DFT results

Cu₁₆In₇SbO₃₂ in C2, monoclinic by r2SCAN -> heat of formation -1.09 eV per atom
Ta₃Al in Pm3̄n, cubic, (2 1 1) surface by r2SCAN -> specific surface energy 2.26 J m-2
Cs₂PdC₂ in P3̄m1, trigonal, K interstitial defect (Kᵢ) by a hydrogen-like model (on r2SCAN's band mass) (remark: a hydrogen-like estimate) -> defect donor level below the conduction band edge 0.06 eV, deepest defect level measured from the nearest band edge 0.06 eV
MnCoAl₂ in P4/mmm, tetragonal by r2SCAN -> crystallographic density D_x 5.62 g/cc, energy above the lowest-energy combination of other phases 20 meV/atom, atomization energy per atom 4.20 eV per atom, density of states at the Fermi level 0.33 per eV per atom
Y₂Ti₂Co₁₅ in R3̄m, rhombohedral by r2SCAN -> max. atomic moment 1.84 Bohr magnetons, volume magnetization μ_0M 1.00 T, absolute DOS spin polarization at E_F 40 %
RbNa₂SbSe₄ in I4̄2m, tetragonal by HSEsol -> volume 31.4 Å³/atom
MnNiAl₂ in P4/mmm, tetragonal, (1 0 2) surface by r2SCAN -> specific surface energy 1.66 J m-2
BaPbSi₂O₆ in Cmcm, orthorhombic, (0 1 0) surface by r2SCAN -> specific surface energy 0.66 J m-2
HfGeSe in P4/nmm, tetragonal by PBEsol -> volume 18.3 Å³/atom [measured: volume = 18.61 Å³/atom (diffraction)]
ilmenite zinc metastannate, face: (1 1 0) by a search for surface states (r2SCAN) -> calculated total in-gap energy width of surface states 0.71 eV, calculated extension of filled surface states into the gap from the valence band edge 0.71 eV, calculated extension of empty surface states into the gap from the conduction band edge 0.00 eV
dicalcium ruthenate in P2₁/c, monoclinic, (1 0 0) surface by RPBE -> O adsorption energy (RPBE) 2.27 eV, Cl adsorption energy (RPBE) -1.35 eV, difference in energy of adsorption (O minus Cl) at the GGA-RPBE level 3.62 eV
Fe₃Co₃Si₂ in R3m, rhombohedral by r2SCAN+rVV10 -> heat of formation -0.40 eV per atom